Calculated properties

Compound	Space group	Case	measured	Functional	Remark	Result
Tl2Al3P3S3	Pmm2	-	-	N12	-	hole mass (harmonic mean over directions) 1.017 m_e
ordered Sr0.5Ca0.5PbTe2	#65	-	-	PET-OMat-S (machine-learned potential)	-	energy relative to the P2/m order -24.18 meV/atom
NiCoC2	#6	-	-	PET-OMat-S (machine-learned potential)	-	volume 8.1 Å³ per atom
Li4Sr4As3P	Pm	-	-	HSE06 hybrid DFT	-	volume 22.7 Å³ per atom
lead tungsten oxide	#141	-	PbWO4 (I41/a): bulk modulus = 67 GPa	vdW-DF2	-	bulk modulus 62 GPa
SbPOCl8	#62	at 1 GPa	-	PET-OMat-S+D3(BJ) (machine-learned potential)	without LO-TO splitting	highest zone-center phonon frequency 1092 cm⁻¹
α-YPS	#2	+1% uniaxial strain along [001], other dimensions held	-	r2SCAN meta-GGA	without LO-TO splitting	highest zone-center phonon frequency 1035 cm⁻¹
LaBaPSe	#160	-	-	LAK	-	mean electron effective mass 0.42 electron masses
WZr8	#139	-	-	HSE12	-	computed band gap 0.00 eV
Pt2HfSSe5	#156	-	-	r2SCAN+D3(BJ)	-	volume 22.1 Å³ per atom
LaFCl2	#160	at 2 GPa	-	HSE06+D3	-	mean electron effective mass 1.03 electron masses
Ta5Au7	C2/m	-	-	PBEsol+SOC	-	density of states within about 0.4 eV of the Fermi level 0.715 states/eV per atom
CuMg2	#123	-	CuMg2 (Fddd): volume = 18.22 Å³/atom (diffraction)	vdW-DF2	-	volume 21.1 Å³ per atom
InCuAg4	#216	-	-	DFT (PBEsol)	-	volume 18.2 Å³ per atom
AgNCO	#160	-	-	PET-OMat-S (machine-learned potential)	-	volume 16.0 Å³ per atom
MnF3	Pm-3m	-	-	LDA+U	-	net magnetic moment 1.00 μB per atom
Ni3GeSe4	#38	-	-	HSE06 hybrid DFT	-	computed band gap 0.00 eV
orthorhombic SnTi3	-	at 12 GPa	-	DFT-LDA	-	density of states within about 0.2 eV of the Fermi level 0.837 states/eV per atom
Ca4GeTe2S3	C2	-	-	SevenNet-l3i5 (machine-learned potential)	-	volume 27.1 Å³ per atom
Fe3MoTa4	#139	-	-	r2SCAN meta-GGA	doubtful: it includes the strain energy of another functional's geometry	formation energy -0.04 eV per atom
C20H14S2	#14	at 4 GPa	C20H14S2 (P21/c) at ambient pressure: volume = 10.11 Å³/atom (93 K, diffraction)	PET-OMat-S+D3(BJ) (machine-learned potential)	-	volume 8.3 Å³ per atom
Pt4V	#12	on the lattice of VAu4	-	PBEsol+DMFT	-	largest lasting moment of a d shell in the paramagnet 0.569 μB; largest instantaneous moment of a d shell 2.013 μB; mass enhancement of the quasiparticles 1.153
RhCoCl6	#148	at 6 GPa	-	MACE-MPA-0 (machine-learned potential)	-	volume 17.6 Å³ per atom
AuCs3Ge4	#59	-	-	DFT (PBEsol)	doubtful	hole mass (harmonic mean over directions) 0.401 m_e